PBE0@PBE run on (001) HfGeO4 surface [I41/a, No. 88], film thickness 7.9 Å finished: computed band gap = 6.07 eV
PBEsol run on W2MoSiGe5 [C2] finished: computed band gap = 0.00 eV
PBE+D3 run on Sb2SSeTe [R3m, No. 160], sheet, 2-layer stack finished: computed band gap = 0.30 eV
HSE06@PBE run on anatase-type ZrO2 [I41/amd], (001) surface, 8.0 Å film finished: computed band gap = 5.26 eV; vs expt.: bulk ZrO2 (phase not stated): band gap = 5.8 eV (indirect)
r²SCAN+D3(BJ) run on Ba8Bi2AsP [Amm2] finished: computed band gap = 0.00 eV
PBEsol run on Cu, (0001) film, approximately 14 Å thick finished: computed band gap = 0.00 eV
PBE0@PBE run on GeSiO4 [I41md], (110) surface, 6.5 Å film finished: computed band gap = 5.63 eV
HSE06@PBE run on (10-10) wurtzite SiGe surface, H-terminated 16.9 Å slab (remark: doubtful: differences from other cells or methods may come from unequal k-meshes, smearings or other settings) finished: computed band gap = 1.26 eV; vs expt.: Si0.5Ge0.5 (alloy, amorphous): optical gap = 1.43 eV (film, hydrogenated a-Si,Ge:H, about 50 at.% Ge, magnetron sputtered, Tauc plot)
HSE06 run on (11-20) ZrSiC2 surface [P3m1, No. 156], film thickness 6.6 Å (remark: doubtful: the cells may differ in a second way, such as a distortion that only some of them made, so their differences needn't come from the stated change) finished: computed band gap = 1.24 eV
HSE06@PBE run on SnSiO4 [Pmn21], (100) surface, 8.9 Å film finished: computed band gap = 2.23 eV
HSE06 run on GeTiO3 [R-3, No. 148], sheet, 2-layer stack finished: computed band gap = 2.37 eV
rVV10 run on NiBr2 [R-3m] finished: computed band gap = 0.63 eV; vs expt.: band gap = 3.5 eV (single crystal, 100 K, photoconductivity)